DFT results

With r²SCAN, we obtain for interstitial H in Au2In3 (P63/mmc) a change in the cell's net magnetic moment due to a single hydrogen interstitial of 0.00 Bohr magnetons.
Calculations on ScInTiO5 (Pnma) with HSE06 yield a magnetic moment of 0.0 Bohr magnetons per atom.
With r²SCAN, we obtain for a Li$_{3}$PSe$_{4}$(230) slab (#31) a specific surface energy of 0.2 J/m^2.
With r²SCAN, we obtain for Au7Hg (I4/mmm) a magnetic moment of 0.0 Bohr magnetons per atom.
Calculations on Al$_{2}$CTe (#122) with HSE06 with spin-orbit coupling yield a calculated E$_{g}$ of 1.3 eV.
With r2SCANh, we obtain for W4Te11SeO48 (P-1) an enthalpy of formation of -1.2 eV/atom.
Calculations on a Mo$_{2}$WC$_{2}$O$_{2}$(10$\bar{1}$4) slab (#166) with r²SCAN yield a specific surface energy of 3.0 J/m^2.
Calculations on PbHfO3 (P21/c) with r²SCAN yield an atomic volume of 15 Å³ per atom. Experiment gives PbHfO3 (Pbam) a volume of 14.10 Å³/atom (100 K, diffraction).